Calculations on a (311)-oriented ZrSn2 surface [Fddd, no. 70] with r2SCAN meta-GGA (remark: on (311), nearest to Zr) yield an energy of H2's fragments side by side in r2SCAN of -0.03 eV. With r2SCAN meta-GGA, we obtain for a (20-21)-oriented NbMnSi surface [P-62m, no. 189] a surface energy of 2.14 J/m2. With HSE06 hybrid DFT, we obtain for CuZn2GaTe4 [I-42m, no. 121] a calculated least direct gap of 1.75 eV and a calculated band gap with spin-orbit coupling of 1.49 eV. Calculations on Li2CaMo6Se8 [P1, no. 1] with HSE06 hybrid DFT yield a calculated least direct gap of 1.96 eV and a calculated band gap with spin-orbit coupling of 1.87 eV. With r2SCAN meta-GGA, we obtain for a (10-10)-oriented Zr2In surface [P6_3/mmc, no. 194] a work function of 3.59 eV. Calculations on CsZr12Bi8N8 [R-3m] with r2SCAN meta-GGA yield a magnetic moment of 0.00 μB/atom. With r2SCAN meta-GGA, we obtain for Fe4Ni5Al10 [P4/m] a shear modulus of 92 GPa and a Young's modulus of 224 GPa. Calculations on Rb6Al3H4F11 [Pmm2] with r2SCAN meta-GGA yield a magnetic moment of 0.00 μB/atom. With r2SCAN+rVV10, we obtain for LaMgBi [P4/nmm, no. 129] a formation energy of -0.66 eV/atom. With r2SCAN+rVV10, we obtain for La4RhTe3 [I4_132, no. 214] a magnetic moment of 0.06 μB/atom. With r2SCAN meta-GGA, we obtain for Nb2CoAl3 [P63/mmc] a density of 6.10 g/cm³, an energy above competing phases of -25 meV/atom, a cohesive energy of 5.20 eV/atom and a states at Fermi level of 0.63 per eV per atom. With r2SCAN meta-GGA, we obtain for Ti8GeSi7 [P-1, no. 2] a shear modulus of 102 GPa and a Young's modulus of 250 GPa. With HSE06 hybrid DFT, we obtain for gamma-Si3N4 a volume of 8.2 Å³/atom. Experiment gives Si3N4 (P63/m) a volume of 10.39 Å³/atom (150 K, diffraction). Calculations on Na2BaTe2 [P-3m1, no. 164] with r2SCAN meta-GGA yield a volume of 36.8 Å³/atom. Calculations on Co4Ni5 [I4/mmm, no. 139] with r2SCAN meta-GGA yield a density of 9.22 g/cm³, an energy above competing phases of 23 meV/atom, a cohesive energy of 4.68 eV/atom and a states at Fermi level of 0.93 per eV per atom. With r2SCAN meta-GGA, we obtain for ScNi3 [Cmcm, no. 63] a calculated band gap of 0.00 eV. Calculations on MnC4O5N [C2/c] with r2SCAN+rVV10 yield a shear modulus of 4 GPa and a Young's modulus of 12 GPa. Calculations on Ta3VP4 [P6_3/mmc, no. 194] with r2SCAN meta-GGA yield a largest atomic moment of 1.40 μB, a magnetisation of 0.00 T, a size of the spin polarisation at Fermi level of 0.00 % and a lead of parallel spins over the best other order of -160 meV per magnetic atom. Calculations on CaTl2Sb2 [R-3m, no. 166] with r2SCAN meta-GGA yield a magnetic moment of 0.00 μB/atom. With r2SCAN meta-GGA, we obtain for PdHf4As2Te4 [P2/m, no. 10] a formation energy of -0.92 eV/atom. With r2SCAN+rVV10, we obtain for In19P14Te7 [P31m, no. 157] a calculated band gap of 0.00 eV. Calculations on K2ZnB2O5 [C2/c] with r2SCAN meta-GGA yield a formation energy of -2.28 eV/atom. With PET-MAD, we obtain for 6H-GaAs [P6_3mc, no. 186] (temperature: 1200) a difference between the largest and the smallest expansion along the cell's axes, from 300 K to 1200 K, in dynamics under a universal potential of 0.1 10⁻⁶/K. With r2SCAN meta-GGA, we obtain for the (100) surface of Co2Sb3As [P-1] (remark: on (100), next to Co and Sb) a barrier to splitting gaseous H2 in r2SCAN of 0.53 eV, a barrier to splitting adsorbed H2 in r2SCAN of 0.97 eV, a transition-state energy for splitting H2 in r2SCAN of 0.53 eV and an energy of H2's fragments side by side in r2SCAN of -0.23 eV.